Computed values

Formula	Symmetry	System	observed	Functional	Volume [Å³ per atom]
Ho2TeS2	P-3m1	-	-	DFT (r2SCAN)	26
ScNiB2	Pnma	-	-	DFT (r2SCAN)	10
TiAs	P63/mmc	-	-	r2SCAN+rVV10	17
Nb36PdSi23	Pmm2	no spin	-	DFT (r2SCAN)	16
ordered MgSe0.8S0.2	Immm	-	-	r2SCAN+rVV10	20
Eu2MgGa3	Cm	-	-	DFT (r2SCAN)	23
Ga2GeTe2	P3m1	-	-	r2SCAN+D4	29
Bi3SbO7	P-1	-	volume = 14.88 Å³/atom (diffraction)	DFT (r2SCAN)	15
Cu16CdFe7Sn8Se32	I-42m	-	-	DFT (r2SCAN)	23
ordered In0.75Ga1.25O3	Ia-3d	-	-	DFT (r2SCAN)	11
Pt3Cu2	R-3m	-	-	DFT (r2SCAN)	14
NiIr3	I4/mmm	no spin	-	DFT (r2SCAN)	13
CuZr4S8	F-43m	-	-	DFT (r2SCAN)	22
Ag3BiSe4	I-42m	-	-	r2SCAN+rVV10	28
Pd4Ge	P-1	-	-	DFT-PBEsol	15
Ag2HgSiSe4	I-4	-	-	DFT (r2SCAN)	26